1. ZrTi₅N₆ [C2/m], -2% (001) biaxial strain: DFT (r2SCAN) longest distance from N to its first shell of neighbours 2.192 Å, strain normal to the (001) plane 1.441 %
2. tantalum pentoxide [Cmmm], uniaxially strained by +1.6% along [100]: DFT-PBEsol volume 13.9 Å³ per atom; vs lab value: unstrained Ta2O5 (Pmmm): volume 12.73 Å³/atom (diffraction)
3. Hf₃MoS₈ [P3̄m1]: r2SCAN+rVV10 density of states within about 0.4 eV of the Fermi level 0.201 states/eV per atom
4. MnZnSe₂ [P3m1], -1.6% (112̄0) biaxial strain: BLYP largest spin moment on one atom 4.289 μB, energy relative to the unstrained cell 3.487 meV/atom, mean in-plane stress, positive in tension -1.262 GPa
5. LuGaPAs [Pmm2], -1.6% (010) biaxial strain: PBE0@PBE computed smallest direct gap 2.086 eV
6. Sn₃SeTe₂ [P3̄m1], +1.2% (0001) biaxial strain: DFT-PBEsol (remark: without LO-TO splitting) highest zone-center phonon 139 cm⁻¹
7. RhAl₃ [P6̄m2]: PET-OMat-S (machine-learned potential) shear modulus (Hill average) 17.50 GPa, Young's modulus (Hill average) 49.68 GPa, elastic constant C11 152.2 GPa, elastic constant C12 83.93 GPa, elastic constant C13 61.98 GPa, elastic constant C33 210.9 GPa
8. Ti₂PbCN₂ [P3m1]: DFT-PBEsol formation energy -0.61 eV per atom
9. cubic lanthanum aluminate [Pm3̄m], uniaxially strained by -2% along [110]: DFT-PBE density 6.481 g/cm³, mean distance to the nearest neighbour 2.046 Å, shortest distance from La to its first shell of neighbours 2.642 Å, longest distance from La to its first shell of neighbours 2.701 Å, mean transverse strain 0.452 %; vs lab value: unstrained LaAlO3 (rhombohedral perovskite, R-3c): density 6.51 g/cm³
10. ScAlTe2H2 [Pmm2], at 4 GPa: DFT-PBE density of states within about 0.2 eV of the Fermi level 0.200 states/eV per atom
11. HfZrGe2O8 [I-4], +1.6% biaxial strain in the (001) plane: revTPSS (remark: doubtful) hole mass (harmonic mean over directions) 1.173 m_e
12. silver(II) fluoride, freestanding sheet: DFT (r2SCAN) density of states within about 0.4 eV of the Fermi level 0.616 states/eV per atom